First-principles data

Compound  Space group  System  Functional  Remark  Result  measured
Ba2SrO3  Immm  Br_O defect (site 2 of 2), 16.7% Br  r2SCAN  -  a-axis lattice constant 3.903 angstrom; unit-cell edge length b 5.622 angstrom; length of lattice vector c 12.08 angstrom; doped-site bond distance d_avg, averaged over the 6 nearest neighbours 3.103 angstrom; change in cell volume per atom 11.02 %  -
IrPt4Ni7  P-3m1  -  r2SCAN  doubtful: it includes the strain energy of another functional's geometry  ΔH_f 0.0 eV per atom  -
Pd13Te3  Fd-3m  -  LDA  -  DOS within ~0.4 eV of E_F 0.561 states/eV per atom  -
Co2Cu2Al  R-3m  -  PBEsol  -  B_0 188 GPa  -
Zr8Cu  I4/mmm  (001) surface plane, 4.2 Å film  HSE06  -  calculated band gap 0.0 eV  -
YCoSi  P4/nmm  V_Y^{×} defect, 24-atom cell, from the pure elements  LDA  doubtful: it includes the strain energy of another functional's geometry  energy of formation 3.5 eV  -
Sb3AsS6  -  As_Sb^{×} defect (3-fold site) in a sheet, 40-atom cell  HISS  doubtful  conduction band minimum below the vacuum level 4.3 eV  -
RbAlSbH  R3m  (11-20) surface plane, 8.7 Å film  PBEsol  -  conduction band minimum below the vacuum level 2.6 eV  -
Na4BaAs2  R-3m  (10-11) surface plane, 12.8 Å film  r2SCAN+SOC  doubtful: it includes the strain energy of another functional's geometry  surface energy σ 0.4 J m⁻²  -
AgGeTaO5  C2/c  Pt_Ag defect, 1 in 4  PBEsol  -  energy of substitution 2.7 eV  -
B4CO4  -  (110) film, about 12 Å thick (on the ordered crystal's own axes), with Se for the outermost O  HISS  -  conduction band minimum below the vacuum level 3.3 eV  -
Sc4TeS3Se  P-1  -  MACE-MPA-0 (machine-learned potential)  -  speed of sound (shear waves, polycrystal) 3.095 km/s; θ_D^el 366.5 K  -
zinc aluminum selenide  I41/amd  Te_Se defect, 1 in 32  v2-sregTM  -  calculated largest eigenvalue gap in the neighborhood of the Fermi level 1.711 eV; calculated energy gap between occupied and unoccupied states 1.711 eV  undoped ZnAl2Se4 (I-4): band gap = 3.52 eV (13 K, optical energy gap)
Pt2Cu  Cmcm  -  rMS-RPBEl  doubtful: it includes the strain energy of another functional's geometry  ΔH_f -0.1 eV per atom  -
Ag8As  I4/mmm  Pd_Ag defect (next to 10 Ag and 2 As), 1 in 24  SevenNet-l3i5 (machine-learned potential)  -  energy of substitution -0.5 eV  -
YSc2Cu  Cmcm  neutral Cu-on-Sc antisite, 32-atom cell  PBEsol  -  DOS within ~0.4 eV of E_F 1.171 states/eV per atom  -